V₄GaC₂As (P-6m2); PET-OMat-S (machine-learned potential); formation enthalpy: -0.54 eV atom⁻¹
Mg₂CdGeSe₄ (Cm); rev-vdW-DF2; density ρ: 5.220 g/cc; mean nearest-neighbor separation: 2.706 Å; lattice constant a: 5.588 Å; b: 5.580 Å; unit cell dimension c: 11.21 Å; lattice parameter β (conventional cell): 90.08 deg
ilmenite CdTiO₃ (R-3); hybrid DFT (HSE06); theoretical E_g^dir: 4.780 eV [measured: CdTiO3 (R-3): band gap 3.98 eV (film, 125.07 nm, UV-Vis transmission)]
Nb2MoWSe8 (Pm), -1% biaxial strain in the (001) plane; rev-vdW-DF2; reflectivity R(λ = 589 nm): 41.15 %; n(589 nm): 4.396; imaginary part of the refractive index at 589 nm: 0.872; n(193 nm): 1.409; imaginary part of the refractive index at 193 nm: 2.262
Mg₂CdS₂Te (Cmc2₁); DFT (PBEsol); formation enthalpy: -1.00 eV atom⁻¹
TiNbCu₈ (P4/m); hybrid DFT (HSE06); theoretical band gap: 0.00 eV
Ga₃NAs₂ (I-4m2), (001) plane strained biaxially by +1.6%, remaining dimensions unchanged; DFT (PBEsol); theoretical band gap: 0.00 eV
Ba₂PdS (R-3m); hybrid DFT (HSE06); lattice constant a: 4.552 Å; unit cell dimension c: 22.76 Å; density ρ: 5.039 g/cc; mean nearest-neighbor separation: 3.225 Å
HfZrVS₆ (R3); HSE12s; maximum local spin moment: 1.754 μB
BaCaNi₂Si₂ (P4mm); DFT (r2SCAN); electronic DOS in a window of about ±0.2 eV centered on the Fermi energy: 0.626 states/eV per atom
Sr3Cu2Zn2As4 (P-3m1), +2.4% biaxial strain in the (0001) plane, other dimensions held; DFT (r2SCAN); mean nearest-neighbor separation: 2.732 Å; shortest Zn nearest-neighbour distance: 2.588 Å; distance from Zn to its farthest first-shell neighbor: 2.602 Å
MnCu₄Hg₅ (P4/mmm); DFT (PBEsol); net magnetization: 0.37 μB/atom
MgLaNi₄ (F-43m), ε_biax = +1.5% in the (001) plane; PET-OMAD-S (machine-learned potential); mean atomic volume: 14.7 Å^3/atom
Al₂TiO₅ (Pnnm), at 20 gigapascals; MACE-MPA-0 (machine-learned potential); mean atomic volume: 10.7 Å^3/atom
Sr₂Ni₄Mg₃Zn₃ (P6/mmm); DFT (r2SCAN); electronic DOS in a window of about ±0.4 eV centered on the Fermi energy: 0.490 states/eV per atom; energy per atom referenced to the Cmmm atomic arrangement: 4.017 meV per atom
C7H5AtO2 (P21); DD-r2SCANH; theoretical E_g^dir: 4.138 eV
Ba₂TeSe (P4/mmm); DFT (r2SCAN); theoretical E_g^dir: 1.324 eV
LaBiS (P4/nmm), ε_biax = -2.4% in the (001) plane; hybrid DFT (HSE06); theoretical band gap: 0.00 eV
Hf₂CAs (P6₃/mmc), ε_biax = +1% in the (0001) plane; HISS; theoretical band gap: 0.00 eV
Zr5Ge3 (P63/mcm), at 12 GPa; DFT (PBEsol); electronic DOS in a window of about ±0.4 eV centered on the Fermi energy: 0.485 states/eV per atom
La₂MoO₆ (I-42m), at 3 gigapascals; DFT (PBEsol) (remark: doubtful); average electron effective mass: 1.97 m₀
MgSbTe₂Br (C2/m), in the MgSbTe₂I lattice; PET-OMAD-S (machine-learned potential); incompressibility: 16 GPa
YGaCu₂O₂Se₂ (P4mm); SCAN+rVV10; electronic DOS in a window of about ±0.2 eV centered on the Fermi energy: 0.269 states/eV per atom
LiVRhTl (F-43m); EV93; average electron effective mass: 0.69 m₀
NiSbSn (R-3m); rSCAN; electronic DOS in a window of about ±0.2 eV centered on the Fermi energy: 0.484 states/eV per atom
Cs₃CrO₈ (I-42m); DFT (r2SCAN); lattice constant a: 7.331 Å; unit cell dimension c: 8.130 Å; density ρ: 4.399 g/cc; mean nearest-neighbor separation: 1.863 Å
Ta₂In₃ (P4/m); hybrid DFT (HSE06); formation enthalpy: 0.20 eV atom⁻¹
Cu2ZnO4 (I41/a), -2.4% biaxial strain in the (001) plane; PET-MAD-S 1.6 (machine-learned potential); strain energy: 10.87 meV per atom; mean in-plane stress σ_∥ (positive = tensile): -7.759 GPa
Cu₂CoAl₃ (P4/mmm); PET-OMat-S (machine-learned potential); formation enthalpy: -0.34 eV atom⁻¹
Pb₂MgZnTe₄ (Pmmm); BLYP; electronic DOS in a window of about ±0.2 eV centered on the Fermi energy: 0.226 states/eV per atom
HgBe₃S₃Se (Pmm2); DFT (r2SCAN); polycrystalline transverse sound velocity: 3.012 km/s; Debye temperature derived from elastic moduli: 383.7 K
Al₅As₄Sb (I-4), +1.5% strain applied along the [001] axis; DFT (r2SCAN); directional harmonic mean hole mass ⟨1/m_h*⟩⁻¹: 0.265 m₀; strain energy: 1.308 meV per atom; σ (uniaxial, tension positive): 1.182 GPa